Calculated properties

At the DFT (r2SCAN) level, Ti2TaNb8 (C2/m) shows an electronic density of states near the Fermi level (within about 0.4 eV) of 1.417 states/eV per atom.
Experiment gives undoped SrTiO3 (cubic perovskite, Pm-3m) a band gap of 3.3 eV (indirect, approximate). At the DFT (LDA) level, Se replacing Ti (Se_Ti) in cubic SrTiO3 (Pm-3m) (1 of 8 replaced) (remark: doubtful: the cell's symmetry or starting geometry may have kept it from a lower structure) shows a theoretical largest gap near E_F of 0.537 eV and a theoretical E_gap (HOMO-LUMO) of 0.537 eV.
At the HSEsol level, S2 Sc6 Se3 Si1(010) (C2/m) (film 16.8 angstroms in thickness) shows an electronic density of states near the Fermi level (within about 0.2 eV) of 0.409 states/eV per atom.
According to DFT (r2SCAN), Co2 Fe2 Ni1 Pt1 (P-3m1) has a net spin moment of 1.75 μ_B/atom.
According to r²SCAN+rVV10, Hg substituting for Sb (site 3 of 4) in Ge2Sb4SeTe7 (Pm) (1 in 8) has a unit-cell edge length a of 7.276 Å, a lattice parameter b of 4.197 Å, a lattice constant c of 14.08 Å, a doped-site bond distance d_avg, averaged over the 6 nearest neighbours of 3.225 Å and an atomic volume change ΔΩ/Ω_0 of -1.031 %.
According to SevenNet-l3i5 (machine-learned potential), Gd1 La2 O3 (P-3m1) has an atomic volume of 16.5 A^3/atom.
According to DFT-PBEsol, a neutral Ga-on-Pd antisite defect (Ga_Pd) (site 2 of 3) in Ba2 Ga1 Pd4 Sb3 (P-4m2) (30 atoms per supercell) has an electronic density of states near the Fermi level (within about 0.4 eV) of 0.479 states/eV per atom.
Experiment gives undoped TiO2 (rutile, P42/mnm) a band gap of 3.03 eV. According to hybrid DFT (HSE06), Se replacing Ti (Se_Ti) in rutile TiO2 (1 of 8 replaced) has a theoretical largest gap near E_F of 3.044 eV and a theoretical E_gap (HOMO-LUMO) of 3.044 eV.
At the PET-MAD-S 1.6 (machine-learned potential) level, Hg1 Rb1 (P-1) shows an atomic volume of 41.7 A^3/atom.
At the DFT (r2SCAN) level, Sr2IrCdIn (Cm) shows an atomic volume of 28.8 A^3/atom.
According to DFT (LDA), Mo3Al2C (P4132) (remark: doubtful: it includes the strain energy of another functional's geometry) has a formation energy per atom of -0.20 eV per atom.
According to hybrid DFT (HSE06), Ga2 S1 Se2 (Cm) has a shortest interatomic contact of 2.325 Å.
At the BEEF-vdW level, Cu1 Nb1 Se2(11-20) (P63mc) (film 5.3 angstroms in thickness) shows an electronic density of states near the Fermi level (within about 0.2 eV) of 0.462 states/eV per atom.
At the hybrid DFT (HSE06) level, Mg2B (P-3m1) shows a theoretical bandgap of 0.00 eV.
At the DFT-PBEsol level, a thin (110)-oriented layer of Al1 Ir1 Ru1 Ti1 (ca. 11 Å thick, outermost aluminum exchanged for gallium) shows an electronic density of states near the Fermi level (within about 0.2 eV) of 0.490 states/eV per atom.
At the r²SCANh level, As3 Bi5 Se12 (Pm) shows a theoretical bandgap of 1.27 eV.
According to DFT-PBEsol, a thin (10-11)-oriented layer of Fe3 Ga2 (approximately 8 Å thick) has an electronic density of states near the Fermi level (within about 0.2 eV) of 0.873 states/eV per atom, a spin polarization near the Fermi level of -36.67 % and a maximum local spin moment of 2.263 μ_B.
At the DFT (r2SCAN) level, L11 AuCu(10-10) (film 12.2 angstroms in thickness) shows an average nearest-neighbor distance of 2.606 Å, a height difference between the highest and lowest nuclei in the film of 11.37 Å and a shortest interatomic contact of 2.491 Å.
According to PET-OMat-S (machine-learned potential), a neutral Ni-on-Ge antisite defect (Ni_Ge) in Ge1 Ni1 Sn2 Sr1 (I4mm) (25-atom supercell, referenced to the pure elements) has a defect formation enthalpy ΔH_f of 0.78 eV.
According to r²SCAN+rVV10, a freestanding sheet of F12 Ni1 V2 (P-1) (1L) has a formation energy per atom of -2.81 eV per atom.
According to DFT-PBEsol, a neutral Sb-on-Y antisite defect (Sb_Y) in K2 Sb1 Te4 Y1 (P2/m) (32-atom supercell, referenced to the pure elements) has a defect formation enthalpy ΔH_f of 3.53 eV.
At the DFT (LDA) level, Rh substituting for Al in delafossite CuAlO2 (R-3m) (1 in 7) (remark: doubtful: it includes the strain energy of another functional's geometry) shows a ΔE_sub of 6.03 eV.
At the r²SCAN+D4 level, Cd4 S1 Se2 Te1 (I-42m) shows a directional harmonic mean hole mass ⟨1/m_h*⟩⁻¹ of 0.265 mₑ.
According to vdW-DF, Hf2 Ir2 La1(100) (I4/mmm) (film 4.5 angstroms in thickness) has a workfunction of 2.94 eV.